How well do first-principles methods describe Ba2In5P5 (Pnma)?

Volume
- experiment: 26.16 Å³/atom (293 K, diffraction)
- calculated, r2SCAN+rVV10: 26.36 Å³/atom